{"compound": "TiSi4C5", "space_group": "Imm2", "method": "GGA-PBE", "lattice constant a [Å]": 3.129, "lattice constant b [Å]": 15.86, "lattice constant c [Å]": 4.445, "density [g/cm³]": 3.317, "mean distance to the nearest neighbour [Å]": 1.907, "mean distance from Ti to its 4 nearest neighbours [Å]": 2.032}
{"compound": "NbSiC2", "space_group": "R3m", "system": "(11-20) surface, 4.8 Å film", "method": "r²SCAN", "work function [eV]": 4.2}
{"compound": "skippenite (Bi2Se2Te)", "method": "PBE+D3(BJ)", "volume [Å³ per atom]": 30, "measured": "volume 29.43 Å³/atom (diffraction)"}
{"compound": "tetragonal AgO", "system": "neutral interstitial O, Ag-rich environment, 32 atoms per supercell", "method": "GGA-PBEsol", "formation energy [eV]": 1.3}
{"compound": "hexagonal GeSb2Te4", "space_group": "R-3m", "system": "(10-11) surface, 11.2 Å film", "method": "r²SCAN", "remark": "doubtful: it includes the strain energy of another functional's geometry", "surface energy [J/m²]": 0.2}
{"compound": "1T-TiSe2", "system": "two-dimensional structure, 5 layers thick", "method": "optB88-vdW", "work function [eV]": 5.5}
{"compound": "ordered Hf0.5Ti0.5Ge0.5Si1.5", "space_group": "C2", "method": "MACE-MPA-0 (machine-learned potential)", "volume [Å³ per atom]": 16}
{"compound": "ScSbSeTe2", "space_group": "R3m", "system": "two-dimensional structure, 2 layers thick", "method": "r²SCAN+D3(BJ)", "theoretical smallest direct gap [eV]": 0.533}
{"compound": "ordered PbZr0.5Ti0.5O3", "space_group": "Amm2", "method": "GGA-PBE", "remark": "without LO-TO splitting", "highest zone-center phonon frequency [cm⁻¹]": 780}
{"compound": "ordered W0.5Mo0.5O3", "space_group": "Pmn21", "method": "r²SCAN", "hole mass (harmonic mean over directions) [m_e]": 1.786}
{"compound": "B8As3PSb4", "space_group": "I-4m2", "method": "HSE06@PBE", "theoretical band gap [eV]": 1.3}
{"compound": "scheelite-type BaWO4", "space_group": "I41/a", "method": "GGA-PBE", "lattice constant a [Å]": 5.700, "lattice constant c [Å]": 12.90, "measured": "a = 5.613, c = 12.72 Å (tetragonal)"}
{"compound": "CuAu-ordered GaP0.5As0.5", "system": "neutral As-site vacancy, 32-atom cell, chemical potentials of the pure elements", "method": "GGA-PBEsol", "formation energy [eV]": 3.1}
{"compound": "(0001)-oriented MoSn2 surface", "space_group": "P6222", "system": "7.4 Å thick film", "method": "DFT-LDA", "work function [eV]": 4.6}
{"compound": "(11-20)-oriented 9R-ZnS surface", "system": "5.8 Å thick film", "method": "HSE", "ionization potential [eV]": 6.9, "measured": "ZnS (phase not stated): ionisation energy 7.5 eV"}
{"compound": "In2Ga2AlAs5", "space_group": "R3m", "system": "(11-20) surface, 8.3 Å film", "method": "GGA-PBEsol", "electron affinity [eV]": 4.0}
{"compound": "LiFeN", "space_group": "P63mc", "method": "PET-OMat-S (machine-learned potential)", "remark": "without LO-TO splitting", "highest zone-center phonon frequency [cm⁻¹]": 649}
{"compound": "Ge2As2Te5", "space_group": "P-3m1", "system": "P incorporated on the Ge sublattice, 1 of 8 replaced", "method": "PW91", "remark": "doubtful: it includes the strain energy of another functional's geometry", "substitution energy [eV]": 1.1}
{"compound": "MoSeTe", "space_group": "Cm", "system": "sheet, 2 layers", "method": "GLLB-SC", "theoretical band gap [eV]": 1.2}
{"compound": "LuLaTe6", "system": "Se substituting for Te (next to 1 La and 4 Lu) in a sheet, under +2.4% of biaxial strain in its plane, 8.33% Se", "method": "GGA-PBEsol", "height between the outermost atoms [Å]": 8.946, "mean distance from the doped site to its 5 nearest neighbours [Å]": 3.193, "change in area per atom [%]": 0.000}
{"compound": "(0001)-oriented alpha-quartz SiO2 surface", "system": "9.1 Å thick film", "method": "HSE06+D3(BJ)", "ionization potential [eV]": 9.6, "measured": "SiO2 (amorphous): ionisation energy 9.4 eV"}
{"compound": "NbSn3S8", "space_group": "P-3m1", "system": "two-dimensional structure, number of layers: 1", "method": "PBE+D3(BJ)", "mean distance to the nearest neighbour [Å]": 2.529, "height between the outermost atoms [Å]": 2.985, "lattice constant a [Å]": 7.303}
{"compound": "Yb4S3O", "space_group": "Pm-3m", "method": "revTPSS", "hole mass (harmonic mean over directions) [m_e]": 0.565}
{"compound": "LaLuTaAsO8", "space_group": "Cm", "method": "GGA-PBEsol", "volume [Å³ per atom]": 12}